| Crystal | Symmetry | Theory | Volume [Å³ per atom] | measured |
|---|---|---|---|---|
| Al3In2GaN6 | P1 | DFT (PBE) | 12.4 | - |
| In4As3Sb | P-43m, cubic | DFT (r2SCAN) | 30.2 | - |
| SnSiO4 | Pmn21, orthorhombic | PET-OMAD-S+D3(BJ) (machine-learned potential) | 9.8 | - |
| hcp Sc | P63/mmc, hexagonal | DFT (PBEsol) | 23.6 | volume = 24.81 Å³/atom (diffraction) |
| bcc In | - | DFT (r2SCAN) | 26.6 | In (I4/mmm): volume = 26.02 Å³/atom (diffraction) |
| TiAl3O6 | R3 | DFT (PBEsol) | 9.1 | - |
| HfNb2CN2 | Immm, orthorhombic | DFT (PBEsol) | 11.0 | - |
| AgAlCl4 | C2/m, monoclinic | PBE+D3(BJ) | 22.5 | - |
| diamond-cubic Ge | Fd-3m | AM05 | 23.2 | volume = 22.64 Å³/atom (298 K, diffraction) |
| CaSnO3 | I4/mcm | rigid-ion Morse (force field) | 12.5 | CaSnO3 (Pm-3m): volume = 10.97 Å³/atom (diffraction) |
| TiMoN2 | P-3m1, trigonal | DFT (PBEsol) | 9.6 | - |
| SnO2 | P3221, trigonal | MACE-MPA-0 (machine-learned potential) | 19.4 | SnO2 (P42/mnm): volume = 11.91 Å³/atom (diffraction) |